First-principles data

* SbPbO₂ (P6₃/mmc): TPSS calculated VBM–CBM gap 0.00 eV
* Ba₈As₄OH₂ (I4/mmm): MACE-MPA-0 (machine-learned potential) (remark: without LO-TO splitting) maximum zone-center phonon frequency (no LO-TO splitting) 960 cm⁻¹
* YCo₂Si₂ (I4/mmm): PET-OMat-S (machine-learned potential) ΔEf -0.83 eV atom⁻¹
* antimony tritelluride, 2D sheet: r2SCAN ionization potential 5.18 eV
* tantalum(V) oxide (Pmmn), under an applied pressure of 10 GPa: HSE06@PBE calculated min. direct gap 4.607 eV [experiment: Ta2O5 (Amm2) at ambient pressure: band gap 4.0 eV (powder, diffuse reflectance)]
* Cu3Au-type MnNi₃: LDA net magnetization 1.04 μB per atom [experiment: saturation moment per atom 1.02 μB (atomically ordered)]
* YSc₂N₃ (C2/m), under biaxial strain of +3% in the (100) plane, other dimensions fixed: PET-OMat-S+D3(BJ) (machine-learned potential) strain-induced change in total energy 30.23 meV per atom, ⟨σ∥⟩ (tension positive) 12.36 GPa
* BaNCTeCl (P2₁/m), under biaxial strain of +2.4% in the (100) plane, other dimensions fixed: mBJ (remark: doubtful) mh* (harmonic average over directions) 2.286 m_0
* PdCu₅ (C2/m), under biaxial strain of +1.6% in the (010) plane, other dimensions fixed: PET-OMAD-S (machine-learned potential) strain-induced change in total energy 6.522 meV per atom, ⟨σ∥⟩ (tension positive) 5.303 GPa
* WTiO₄ (C2/m), -1% equibiaxial strain in (001): MACE-MPA-0 (machine-learned potential) cell volume per atom 12.6 Å³/atom
* Zr3Si3N8 (R3): PBEsol cell volume per atom 11.7 Å³/atom
* Ti2GeSi3 (C2), +2.25% shear strain between [100] and [010]: PBE near-Fermi-level density of states (DOS, window half-width ≈ 0.2 eV) 0.378 states/eV per atom, strain-induced change in total energy 2.477 meV per atom, σ_shear 2.388 GPa
* KHgAs (P6₃/mmc): PBEsol ΔEf -0.36 eV atom⁻¹
* TiO2 (P42/nmc), at 8 GPa: rSCAN calculated min. direct gap 3.011 eV [experiment: TiO2 (anatase, I41/amd) at ambient pressure: smallest direct gap 3.5 eV]
* InSbSeTe2 (Imm2), -1.2% biaxial strain in the (001) plane: LAK near-Fermi-level density of states (DOS, window half-width ≈ 0.2 eV) 0.364 states/eV per atom
* Fe₄Co₃Ni (P4/mmm), under +2.25% shear between [100] and [001]: PBEsol net magnetization 2.13 μB per atom